Calculated properties

the zinc-blende aluminum arsenide(1 1 0) surface in F-43m (film 22.3 angstroms in thickness) was studied in PBEsol+D3(BJ)-ATM, where its computed band gap equals 0.83 eV. Experiment gives bulk AlAs (F-43m) a band gap of 2.16 eV (298 K).

InGa2Al2AsSb4 in C2 was studied in r2SCAN, where its computed band gap equals 0.64 eV.

the WZ indium phosphide(10-10) surface (film 7.2 angstroms in thickness) was studied in HSE06@PBE, where its computed band gap equals 1.83 eV. When InP (P63mc) is measured, the band gap is 1.42 eV (nanostructure, 300 K, photoluminescence).

Within optB88-vdW, ordered Zr0.5Ti0.5Si2 in Amm2 is found to have a computed band gap of 0.00 eV.

Within HSE06, the ordered Ga0.4Al0.6As(11-20) surface in R3m (film 8.1 angstroms in thickness) is found to have a computed band gap of 1.76 eV.

the alpha-lithium aluminate(11-20) surface in R-3m (film 7.0 angstroms in thickness) was studied in PBE, where its computed band gap equals 3.28 eV.

Within PBE, the Zr3CN2(10-10) surface in P-3m1 (film 11.4 angstroms in thickness) is found to have a computed band gap of 0.00 eV.

Within r2SCAN, the α-quartz germanium dioxide(10-11) surface (film 10.5 angstroms in thickness) is found to have a computed band gap of 1.40 eV. Experimentally, bulk GeO2 (hexagonal, quartz type, P3121) has a band gap of 6.6 eV.

Within HSE03, periclase (magnesium oxide) is found to have a computed band gap of 6.15 eV. Experimentally, MgO (Fm-3m) has a band gap of 7.5 eV (cubic).

The (10-10) surface of 4H-SiC in P63mc (8.0 Å film, hydrogen-capped) was studied in HSE06@PBE, where its computed band gap equals 3.78 eV. In the lab, bulk SiC (4H, P63mc) shows a band gap of 3.26 eV (indirect).

A two-dimensional structure of GST124 in R3m (1L nanosheet) was studied in HSE06, where its computed band gap equals 0.67 eV.

Pb3ZrHf2O9 in Amm2 was studied in PBE, where its computed band gap equals 2.64 eV.